[SevenNet-0 (machine-learned potential)] HfZrCSe (R3m) (remark: without LO-TO splitting): highest optical phonon frequency at Γ = 431 cm^-1
[GGA-PBE] ordered Si₀.₅Sn₀.₅ (Fm3̄m), +1.5% biaxial strain in the (001) plane, other dimensions held (remark: without LO-TO splitting): highest optical phonon frequency at Γ = 191 cm^-1
[PET-OMat-S (machine-learned potential)] Hf2SnSiO8 (I-4m2) (remark: without LO-TO splitting): highest optical phonon frequency at Γ = 916 cm^-1
[GFN1-xTB (tight binding)] δ-TiN (remark: without LO-TO splitting): highest optical phonon frequency at Γ = 289 cm^-1
[SevenNet-l3i5 (machine-learned potential)] InAlPSb (P4̄m2) (remark: without LO-TO splitting): highest optical phonon frequency at Γ = 342 cm^-1
[MACE-MPA-0 (machine-learned potential)] Fe3O5 (Amm2) (remark: doubtful; without LO-TO splitting): highest optical phonon frequency at Γ = 511 cm^-1
[GGA-PBE] cobalt germanide (CoGe) (Pm3̄m) (remark: without LO-TO splitting): highest optical phonon frequency at Γ = 165 cm^-1
[PET-MAD-S 1.6 (machine-learned potential)] gallium selenide (GaSe), freestanding sheet, -0.5% uniaxial strain along a shortest lattice vector (remark: without LO-TO splitting): highest optical phonon frequency at Γ = 301 cm^-1
[optB88-vdW] intermetallic LaSc (P4/mmm), +2% biaxial strain in the (001) plane (remark: without LO-TO splitting): highest optical phonon frequency at Γ = 154 cm^-1
[PET-OMat-S (machine-learned potential)] calcium lanthanum tantalum nitride (Ca₂LaTaN₄) (I4̄m2) (remark: without LO-TO splitting): highest optical phonon frequency at Γ = 616 cm^-1
[GFN1-xTB (tight binding)] wurtzite BP (P6₃mc), +3% uniaxial strain along [11-20], other dimensions held (remark: without LO-TO splitting): highest optical phonon frequency at Γ = 769 cm^-1; vs experiment: unstrained BP (zinc blende, F-43m): highest zone-centre phonon 794 cm⁻¹ (300 K, Raman scattering)
[PET-OMat-S (machine-learned potential)] Ga₇P₂As₅ (R3m) (remark: without LO-TO splitting): highest optical phonon frequency at Γ = 349 cm^-1
[PBE+D3] trigonal Se (P3₂21) (remark: doubtful: it relaxed to a cell whose proportions differ from the given one's by over 8%; without LO-TO splitting): highest optical phonon frequency at Γ = 206 cm^-1; vs experiment: highest zone-centre phonon 236 cm⁻¹ (chain-structured selenium, powder, Raman spectroscopy)
[PET-OMAD-S+D3(BJ) (machine-learned potential)] ordered In₀.₇₅Ga₀.₂₅Se (P3m1), -0.5% uniaxial strain along [0001] (remark: without LO-TO splitting): highest optical phonon frequency at Γ = 261 cm^-1
[GGA-PBEsol] CuPt-ordered GaP₀.₅As₀.₅, -1.5% biaxial strain in the (11-20) plane (remark: without LO-TO splitting): highest optical phonon frequency at Γ = 363 cm^-1
[PET-MAD-S 1.6 (machine-learned potential)] SnPtSe4, sheet, +1% biaxial strain in its plane (remark: without LO-TO splitting): highest optical phonon frequency at Γ = 221 cm^-1
[SevenNet-l3i5 (machine-learned potential)] scandium indium nitride (Sc₅In₂N₇) (C2/m) (remark: without LO-TO splitting): highest optical phonon frequency at Γ = 619 cm^-1
[GGA-PBEsol] scandium chromium hydride (ScCrH₂) (Pmmm), -1% uniaxial strain along [001] (remark: without LO-TO splitting): highest optical phonon frequency at Γ = 1465 cm^-1
[GGA-PBEsol] sulvanite Cu₃NbS₄ (P4̄3m), +2% uniaxial strain along [001] (remark: without LO-TO splitting): highest optical phonon frequency at Γ = 431 cm^-1; vs experiment: unstrained Cu3NbS4 (P-43m): highest zone-centre phonon 440 cm⁻¹ (infrared reflectivity)
[DFT-LDA] ordered Sn₀.₅Ge₀.₅O₂ (Cmmm), +4.5% uniaxial strain along [100] (remark: without LO-TO splitting): highest optical phonon frequency at Γ = 768 cm^-1
[GGA-PBEsol] rutile MnF2 (P42/mnm), +1.2% biaxial strain in the (001) plane (remark: not the ground state; without LO-TO splitting): highest optical phonon frequency at Γ = 454 cm^-1; vs experiment: unstrained MnF2 (P42/mnm): highest zone-centre phonon 476 cm⁻¹ (polarized Raman scattering at room temperature)
[RPBE] lithium zinc oxide (Li₆ZnO₄) (P4₂/nmc), +1.5% biaxial strain in the (001) plane (remark: without LO-TO splitting): highest optical phonon frequency at Γ = 664 cm^-1
[MACE-MPA-0 (machine-learned potential)] PbZnSSe (R3m) (remark: without LO-TO splitting): highest optical phonon frequency at Γ = 257 cm^-1
[MACE-MPA-0 (machine-learned potential)] lanthanum iron gallium oxide (La₂FeGaO₆) (P4/mmm) (remark: without LO-TO splitting): highest optical phonon frequency at Γ = 581 cm^-1
[GGA-PBEsol] magnesium tantalum oxide (MgTa₂O₆) (P4₂/mnm), at 16 GPa (remark: without LO-TO splitting): highest optical phonon frequency at Γ = 945 cm^-1
[PBE+D3(BJ)] indium telluride (InTe) (P6₃/mmc), +0.75% uniaxial strain along [11-20] (remark: without LO-TO splitting): highest optical phonon frequency at Γ = 202 cm^-1
[GGA-PBEsol] sodium tantalum oxide (NaTa₃O₈) (Pmmn) (remark: without LO-TO splitting): highest optical phonon frequency at Γ = 991 cm^-1
[GGA-PBE] Pt5InAl (P4/mmm) (remark: without LO-TO splitting): highest optical phonon frequency at Γ = 359 cm^-1
[GGA-PBEsol] intermetallic PtNi₂ (I4/mmm), on the lattice of FeNi2 (remark: without LO-TO splitting): highest optical phonon frequency at Γ = 341 cm^-1
[rev-vdW-DF2] PbZrO3 (P4mm), on the lattice of PbTiO3 (remark: without LO-TO splitting): highest optical phonon frequency at Γ = 723 cm^-1
[DFT-LDA] graphite (C) (P63/mmc), +0.5% biaxial strain in the (0001) plane (remark: without LO-TO splitting): highest optical phonon frequency at Γ = 1582 cm^-1; vs experiment: unstrained C (hexagonal graphite, P63/mmc): highest zone-centre phonon 1588 cm⁻¹ (298 K, E1u mode, infrared-active, infrared reflectance)
[PET-OMat-S (machine-learned potential)] silver vanadium phosphide (AgVP₂) (R3̄m) (remark: without LO-TO splitting): highest optical phonon frequency at Γ = 376 cm^-1